DFT results

Calculations on MoWC (Pmn21) with GGA-PBEsol yield a density ρ of 13.20 g cm⁻³, a nearest-neighbor distance averaged over all atoms of 2.096 angstrom, a lattice parameter a of 3.003 angstrom, a lattice parameter b of 5.218 angstrom, a unit-cell edge length c of 4.684 angstrom and a Mo-site bond length averaged over the 3 nearest neighbours of 2.101 angstrom.
With GGA-PBE, we obtain for TiMoCo$_{6}$ (P$\bar{6}$m2) a computed energy band gap of 0.0 eV.
In experiments on unstrained CdTe (F-43m), the volume is 34.01 Å³/atom (diffraction). Calculations on CdTe (-0.5% equibiaxial strain in (110)) with Stillinger-Weber (force field) yield a mean atomic volume of 34 Å^3/atom.
With r2SCAN meta-GGA, we obtain for rhombohedral Sb (R$\bar{3}$m) (+2% biaxial (10$\bar{1}$0) strain at constant perpendicular cell length) (remark: doubtful) a density of electronic states g(E) within roughly 0.2 eV on either side of the Fermi level of 0.059 states/eV per atom and an orientationally averaged unscreened plasma frequency of 1.812 eV.
Experiment gives LiF (Fm-3m) a thermal conductivity of 10.4 W/(m K) (single crystal, 309 K, air grown). Experiment gives unstrained LiF (Fm-3m) a thermal conductivity of 0.113 W/(cm K) (single crystal, at 273 or 293 K). Experiment gives unstrained LiF (cubic, Fm-3m) a thermal conductivity of 11.3 W/(m K). Calculations on LiF (uniaxially strained by +1% along [001]) with GGA-PBEsol yield a lowest Γ-point phonon frequency excluding acoustic modes (imaginary reported as negative) of 284.7 1/cm, a directionally averaged lattice thermal conductivity κ$_{L}$ at 300 K of 13.14 W m⁻¹ K⁻¹, an in-plane (⊥ c) lattice thermal conductivity at 300 K of 13.44 W m⁻¹ K⁻¹, a lattice contribution to the c-axis thermal conductivity at 300 K of 12.54 W m⁻¹ K⁻¹ and a mean phonon thermal conductivity κ$_{ph}$ at 300 K, excluding phonon-isotope scattering of 13.22 W m⁻¹ K⁻¹.
With GFN1-xTB (tight binding), we obtain for ordered AlAs$_{0.25}$P$_{0.75}$ (P$\bar{4}$3m) a bulk modulus of 70 GPa.
With GGA-PBE, we obtain for BeZnS$_{2}$ (P3m1) (+1.5% equibiaxial strain in (0001)) a strain energy of 3.566 meV per atom and a mean in-plane stress σ$_{∥}$ (positive = tensile) of 2.387 GPa.
In experiments on K2SiF6 (Fm-3m) at ambient pressure, the volume is 14.99 Å³/atom (diffraction). With GGA-PBEsol, we obtain for hieratite (K$_{2}$SiF$_{6}$) (P = 12 GPa) a mean atomic volume of 11 Å^3/atom.
With r2SCAN meta-GGA, we obtain for α-GeTe (R3m) (P = 4 GPa) a volumetric change of -9.071 %.
Experiment gives TaAl3 (I4/mmm) a resistivity of 141.9 μΩ cm. With r2SCAN meta-GGA, we obtain for D022 TaAl3 (I4/mmm) (remark: doubtful) a phonon resistivity ρ$_{ph}$ perpendicular to c at T = 300 K of 22.66 μΩ cm, a phonon-limited electrical resistivity ρ$_{c}$ at 300 K of 23.74 μΩ cm, an e-ph coupling constant of 0.107 and an electron mean free path λ (300 K) of 34.15 nm.
With r2SCAN meta-GGA, we obtain for antifluorite Rb$_{2}$Se (Fm$\bar{3}$m) (+2.4% biaxial (001) strain at constant perpendicular cell length) a strain energy of 5.192 meV per atom and a mean in-plane stress σ$_{∥}$ (positive = tensile) of 0.781 GPa.
In experiments on BaF2 (Fm-3m), the shear modulus is 25.5 GPa (298 K, Hill average of single-crystal elastic constants, ultrasonic), the Young's modulus is 65.6 GPa, the C11 is 91.22 GPa (cubic, single crystal, 293 K), the C12 is 41.57 GPa (single crystal, 298 K), the C44 is 25.7 GPa (298 K, adiabatic) and the Poisson's ratio is 0.307 (298 K, Hill average of single-crystal elastic constants). Calculations on cubic BaF$_{2}$ (Fm$\bar{3}$m) with GGA-PBEsol yield a G$_{VRH}$ of 26.04 GPa, a modulus of elasticity (Hill average) of 68.64 GPa, a C$_{11}$ of 96.96 GPa, a C$_{12}$ of 45.63 GPa, a C$_{44}$ of 26.30 GPa and a Poisson's ratio (Hill) of 0.318.